DFT results

Zn$_8$S$_5$Se$_2$Te (space group P3m1), neutral Te-on-Zn antisite defect (Te$_\text{Zn}$) (site 5 of 8), simulation box of 48 atoms by sX-LDA -> calculated widest band gap in the vicinity of the Fermi level 0.238 eV, calculated energy gap between occupied and unoccupied states 0.238 eV, net spin magnetisation per cell 0.000 μ_B, largest single-site spin moment (m$_{max}$) 0.000 μ_B
Pd$_2$Au$_6$Al (space group C2/m), (100) slab, 14.1 Å thick film by DFT (r2SCAN) -> surface formation energy 1.03 J m-2
In$_7$GaSe$_7$S (space group Pm), neutral vacancy on the Se sublattice (V$_\text{Se}$) (site 2 of 7), simulation box of 32 atoms by HSE06+D3(BJ) -> calculated widest band gap in the vicinity of the Fermi level 0.855 eV, calculated energy gap between occupied and unoccupied states 0.855 eV
MnBiSe$_2$Br (space group Pnma), (001) slab, 12.7 Å thick film by hybrid DFT (HSE06) (remark: not the ground state) -> conduction band minimum below the vacuum level 3.82 eV
TeSe (space group P2$_1$2$_1$2$_1$), (010) slab, 6.6 Å thick film by hybrid DFT (HSE06) (remark: doubtful: this k-mesh is coarse for a metal) -> IP 4.99 eV
Ba$_3$TaNbTiO$_9$ (space group P3m1) by DFT (PBEsol) -> E$_f$ -3.13 eV per atom
LuCuO$_3$ (space group R$\bar{3}$c) by SevenNet-0 (machine-learned potential) -> mean atomic volume 10.6 Å³/atom
HfTiAg2 (space group P4mm), (110) surface, 9.4 Å film by rev-vdW-DF2 -> electron work function 4.40 eV
Fe$_2$Co (space group P$\bar{6}$m2), (11$\bar{2}$0) slab, 3.6 Å thick film by HSEsol -> largest single-site spin moment (m$_{max}$) 3.311 μ_B
Cu$_3$Al$_2$InSe$_6$ (space group C2) by r²SCAN+D3(BJ) -> K$_0$ 31 GPa
Au$_5$Ag$_2$Al (space group Pbam), (100) slab, 8.4 Å thick film by DFT (PBEsol) -> calculated energy gap 0.00 eV
VW$_2$GeSi$_5$ (space group Fmm2), (010) slab, 6.8 Å thick film by SG4 -> density of states within about 0.2 eV of the Fermi energy 0.675 states/eV per atom
RbNaCdO$_2$, (001)-cut slab, approximately 7 Å thick, indexed in the unit cell of the ordered structure by hybrid DFT (HSE06) -> calculated smallest direct gap 2.618 eV
SrCaNCl (space group R3m) by revTPSS -> electron band mass 0.58 mₑ
SiO$_2$ (silica) (space group R32) by PET-MAD-S 1.6 (machine-learned potential) -> mean atomic volume 16.0 Å³/atom [experiment: SiO2 (P3221): volume = 13.03 Å³/atom (diffraction)]
double perovskite Sr2CoMoO6 (space group No. 87), lanthanum atom occupying a strontium lattice site (LaSr), 1/6 substitution by AM05 (remark: not the ground state; doubtful: it includes the strain energy of another functional's geometry) -> ΔE$_{sub}$ -1.35 eV
ZrTiSn$_2$S$_8$ (space group P2/m), As substituting for S (As$_\text{S}$) (next to 2 Sn and 1 Zr), substitution level 1/16 by r²SCAN+SOC -> density of states within about 0.4 eV of the Fermi energy 0.240 states/eV per atom
AsSeCl (space group C2/m), 2D sheet, 3-layer by HSE12 -> calculated smallest direct gap 2.020 eV, hole effective mass m$_h$* harmonically averaged over directions 0.688 mₑ
RuPtNi$_2$ (space group P4/mmm) by DFT (r2SCAN) -> mean atomic volume 12.5 Å³/atom
RuIr (space group P$\bar{3}$m1), (10$\bar{1}$0) slab, 9.4 Å thick film by PET-OMat-S (machine-learned potential) -> surface formation energy 2.67 J m-2
La$_3$AgSiSe$_7$ (space group P6$_3$), As substituting for Se (As$_\text{Se}$) (site 1 of 3), substitution level 1/28 by hybrid DFT (HSE06) -> calculated widest band gap in the vicinity of the Fermi level 1.523 eV, calculated energy gap between occupied and unoccupied states 0.799 eV, net spin magnetisation per cell 1 μ_B, largest single-site spin moment (m$_{max}$) 0.313 μ_B
ScTi$_5$Co$_6$ (space group Immm), (001) slab, 18.9 Å thick film by DFT (PBEsol) -> surface formation energy 2.19 J m-2
PbSnSSe (space group P2/m) by hybrid DFT (HSE06) -> calculated energy gap between occupied and unoccupied states 0.188 eV
Pt$_2$Cu (space group R$\bar{3}$m), (10$\bar{1}$1) slab, 11.6 Å thick film by hybrid DFT (HSE06) (remark: doubtful: it includes the strain energy of another functional's geometry) -> surface formation energy 1.60 J m-2